Calculated properties

r2SCAN predicts that O3-Ni<sub>2</sub>Na<sub>3</sub>SbO<sub>6</sub> has a magnetization M of 0.00 μ_B/atom.
r2SCAN predicts that SnHgCa [P6<sub>3</sub>mc] has a volume per atom of 26.3 Å^3/atom.
r2SCAN gives La<sub>3</sub>Sb<sub>2</sub>Te<sub>4</sub> [Pmmn] a D<sub>calc</sub> of 6.78 g/cm^3, an energy above the lowest-energy combination of other phases of 0 meV/atom, a cohesive energy of 4.43 eV atom⁻¹ and a D(E<sub>F</sub>) of 0.16 per eV per atom.
PBE predicts that TaRbF<sub>6</sub> [P6<sub>3</sub>22] has a volume per atom of 23.4 Å^3/atom.
r2SCAN predicts that AlBe<sub>2</sub>LiO<sub>4</sub> [P-3m1] has a shear modulus G of 138 GPa and an E of 330 GPa.
the RPA on the volume (on PBEsol's orbitals) gives Ruddlesden–Popper Nb<sub>2</sub>SrLi<sub>2</sub>O<sub>7</sub> [I4/mmm] a RPA atomic volume of 11.74 Å^3/atom. Experiment gives it a volume of 11.76 Å³/atom (diffraction).
r²SCAN+rVV10 gives K<sub>2</sub>Te<sub>7</sub> [R-3c] a D<sub>calc</sub> of 4.87 g/cm^3, an energy above the lowest-energy combination of other phases of 57 meV/atom and a cohesive energy of 2.58 eV atom⁻¹.
r²SCAN+rVV10 predicts that Al<sub>2</sub>PtI<sub>2</sub> [P-3m1] has a formation energy per atom of -0.57 eV atom⁻¹.
PBEsol+DMFT at 600 K with a fixed double counting predicts that Fe2ZrAl [Fm-3m] (double counting: fixed, kelvin: 600) has a spectral weight on magnetic ions normalised to the total at the poorer edge of the DMFT energy gap, assigned 0 if there is no gap or a broad band sets it of 0.0 %.
r²SCAN+rVV10 predicts that NaGeCl<sub>3</sub> [R-3] has a volume per atom of 25.9 Å^3/atom.
PBEsol+DMFT at 600 K, paramagnetic gives NiZnLa<sub>3</sub>SrO<sub>8</sub> [Cm] (double counting: following, kelvin: 600) an E<sub>g</sub> (DMFT, paramagnetic) of 0.7 eV, a largest long-lived local moment along one axis in paramagnetic DMFT of 1.0 μB and a maximum instantaneous local moment along a single axis (DMFT) of 1.36 μB.
PBE predicts that tetragonal HgCu<sub>2</sub>I<sub>4</sub> has a formation energy per atom of -0.23 eV atom⁻¹.
HSE06 gives BaCuNbSe4 [I-4] a computed E<sub>g</sub>^dir of 2.47 eV.
r²SCAN+U gives OsFeO<sub>4</sub> [P2<sub>1</sub>2<sub>1</sub>2] a maximum local magnetic moment of 3.85 μB, a magnetization of 0.00 T and a FM stabilisation energy against the most favourable competing order of -167.6 meV per magnetic atom.
r2SCAN gives VNiNaO<sub>5</sub> [P-1] a maximum local magnetic moment of 1.10 μB and a magnetization of 0.00 T.
r2SCAN predicts that U2Zr2C3N [R-3m] has a volume per atom of 14.0 Å^3/atom.
r²SCAN+rVV10 gives AlCd<sub>3</sub>Ba<sub>2</sub> [Cm] a formation energy per atom of -0.34 eV atom⁻¹.
r2SCAN predicts that SnNiSr<sub>8</sub> [P-6m2] has a volume per atom of 48.6 Å^3/atom.
r²SCAN+rVV10 gives MnSbO<sub>4</sub> [P-1] a volume per atom of 10.8 Å^3/atom.
r²SCAN+U predicts that RbMnPO4 [Pna21] has a D<sub>calc</sub> of 3.47 g/cm^3.
r2SCAN gives Tl<sub>2</sub>IBr [I4<sub>1</sub>/amd] a formation energy per atom of -0.85 eV atom⁻¹.
HSE06 gives BeP<sub>2</sub>O<sub>5</sub>F<sub>2</sub> [Pbcm] a computed E<sub>gap</sub> of 7.74 eV.
PBE gives Ta<sub>2</sub>Hf<sub>2</sub>O<sub>9</sub> [P-1] a formation energy per atom of -3.06 eV atom⁻¹.
PBE gives Pd4Se [P-421c] a magnetization M of 0.00 μ_B/atom.
optB86b-vdW predicts that TiPa<sub>2</sub> [P-3m1] has a D<sub>calc</sub> of 12.68 g/cm^3 and a D(E<sub>F</sub>) of 1.592 per eV per atom.
PBE predicts that CaO2H2 [P63mc] has a D<sub>calc</sub> of 2.36 g/cm^3, an energy above the lowest-energy combination of other phases of 180 meV/atom and a cohesive energy of 4.24 eV atom⁻¹. Measurements on CaO2H2 (P-3m1) find a cohesive energy of 2097.9 kJ/mol (298.15 K, enthalpy of atomisation at 298 K). Measurements on CaO2H2 (hexagonal, P-3m1) find a density of 2240 kg/m³ (298 K).
r2SCAN predicts that ZrNaS<sub>2</sub> [P6<sub>3</sub>/mmc] has a B<sub>0</sub> of 65 GPa.
HSE06 predicts that ThPb<sub>2</sub>F<sub>8</sub> [P4/mmm] has a volume per atom of 19.8 Å^3/atom.
r2SCAN gives BaCrO3 [I4/mcm] a volume per atom of 12.0 Å^3/atom.
r2SCAN predicts that GdBaRbH<sub>6</sub> [P-3] has a volume per atom of 17.9 Å^3/atom.
r²SCAN+rVV10 gives Hf<sub>2</sub>Lu<sub>2</sub>O<sub>7</sub> [P-4m2] a D<sub>calc</sub> of 10.06 g/cm^3 and a cohesive energy of 7.58 eV atom⁻¹. Experiment gives Hf2Lu2O7 (defect-fluorite, Fm-3m) a density of 9.95 g/cm³.
r2SCAN gives VTa<sub>2</sub>O<sub>6</sub> [Pnnm] a magnetization M of 0.00 μ_B/atom.